DFT results

HSE06 gives AuSb16F47 (space group P1) a calculated band gap with spin-orbit coupling of 3.41 eV.

r2SCAN predicts that ThHf24Si7O64 (space group P-42m) has a formation energy of -3.6 eV/atom.

r2SCAN gives RhAg3 (space group Cmmm) (no spin) a formation energy of 0.2 eV/atom.

r2SCAN predicts that K2ZrO3 (space group Pnma) has a volume of 18 Å³/atom. Measurements on it find a volume of 18.20 Å³/atom (diffraction).

r2SCAN predicts that SrInNb2O6 (space group Fm-3m) has a magnetic moment of 0.0 μB/atom.

r2SCAN predicts that the (0001) surface of NdB3N4 (space group P-62c) has a surface energy of 0.8 J/m2.

r2SCAN predicts that LiAlSi2N4 (space group I-4) has a magnetic moment of 0.0 μB/atom.

HSE06 predicts that Nb4O9(O2) (space group C2) has a calculated least direct gap of 3.35 eV and a calculated band gap with spin-orbit coupling of 3.34 eV.